Computed values

PBEsol gives B1 rubidium chloride (remark: without LO-TO splitting) a top optical phonon of 114 cm⁻¹. Experimentally, RbCl (Fm-3m) has a highest zone-centre phonon of 118 cm⁻¹ (film, far-infrared transmission).

PBEsol gives WZrTi2N2 (No. 38) (on the lattice of HfZrTi2N2) a density of states within about 0.2 eV of the Fermi level of 0.598 states/eV per atom, a Drude plasma energy (mean over directions) of 3.130 eV and a resistivity times mean free path, ρλ (mean over directions) of 15.50 10⁻¹⁶ Ω m².

HSE06 gives calcium magnesium nitride (No. 164) a theoretical band gap of 3.28 eV. In the lab, it shows a band gap of 3.2 eV (trigonal P-3m1, powder, 300 K, diffuse reflectance).

rSCAN gives IrCuAl4 (No. 97) a density of states within about 0.2 eV of the Fermi level of 0.332 states/eV per atom.

PBEsol gives BaSr3F8 (Pm-3m) a hole mass (harmonic mean over directions) of 2.775 m_e, a shear modulus (Hill average) of 31.76 GPa, a Young's modulus (Hill average) of 82.80 GPa, a highest zone-centre vibration of the computed cell of 354.8 cm⁻¹, an energy of mixing from SrF2 and BaF2 in the Fm-3m structure of 10.94 meV/atom and a Poisson's ratio (Hill average) of 0.304.

PET-OMat-S (machine-learned potential) predicts that TaTiMoP3 (No. 156) has a lowest optical phonon at the zone centre (negative if imaginary) of 132.4 cm⁻¹.

PBEsol predicts that titanium nitride has a density of 5.522 g/cm³, a mean distance to the nearest neighbour of 2.103 Å, a lattice constant a of 4.206 Å and a mean distance from the N site to its 6 nearest neighbours of 2.103 Å. Experiment gives it a density of 5.4 g/cm³ (cubic, 293 K) and a = 4.234 Å (rock salt (B1), powder, X-ray diffraction).

PW91 gives MoAg (Pmma) an energy of formation of 0.49 eV per atom.

PBEsol gives anti-CdI2-type tantalum hemicarbide a density of states within about 0.2 eV of the Fermi level of 0.236 states/eV per atom, a mean Fermi velocity of 4.212 10⁵ m/s, a Drude plasma energy (mean over directions) of 3.554 eV, a Drude plasma energy (in the basal plane) of 3.476 eV, a Drude plasma energy (along c) of 3.705 eV and a resistivity times mean free path, ρλ (mean over directions) of 23.28 10⁻¹⁶ Ω m².

PBE0 predicts that ceria (CeO2) (No. 225) (at 5 GPa) has a theoretical smallest direct gap of 4.614 eV. Experimentally, CeO2 (cubic fluorite, Fm-3m) at ambient pressure has a smallest direct gap of 3.27 eV (powder, UV-vis absorption).

PBEsol gives hcp silver (No. 194) (at 4.5 GPa) (remark: without LO-TO splitting) a top optical phonon of 190 cm⁻¹.

PBEsol predicts that CoOs3Al4 (No. 229) has a volume of 13.0 Å³ per atom.

PBE+D4 predicts that defect chalcopyrite ZnGa2S4 (I-4) has a mean electron mass of 0.22 electron masses.

PBEsol predicts that zinc blende aluminum phosphide has a mean lattice thermal conductivity at 300 K of 86.27 W/(m K) and a mean lattice thermal conductivity at 300 K with a single isotope of each element of 86.27 W/(m K). Experiment gives AlP (F-43m) a thermal conductivity of 0.9 W/(cm K) (zincblende).

LDA predicts that WTaAl2 (No. 123) has a volume of 15.4 Å³ per atom.

PBEsol on HSE06 bands + SOC gives GaAlN2 (No. 156) (+1.2% biaxial strain in the (0001) plane) an electron mobility at 300 K (mean over directions) of 1076 cm²/(V s), an electron mobility at 300 K (in the strained plane, on average) of 1191 cm²/(V s), an electron mobility at 300 K (normal to the strained plane) of 847.4 cm²/(V s), a hole mobility at 300 K (mean over directions) of 40.72 cm²/(V s), a hole mobility at 300 K (in the strained plane, on average) of 32.78 cm²/(V s) and a hole mobility at 300 K (normal to the strained plane) of 56.60 cm²/(V s). Measurements on Al0.5Ga0.5N (alloy, P63mc) find an electron mobility of 74 cm²/(V s) (film, 4.4e+18 carriers per cm³, n-type, Si-In co-doped). Measurements on Al0.5Ga0.5N (alloy, wurtzite, P63mc) find a hole mobility of 2.7 cm²/(V s) (film, 2.2e+17 carriers per cm³, p-type, Mg-doped, on AlN/sapphire template).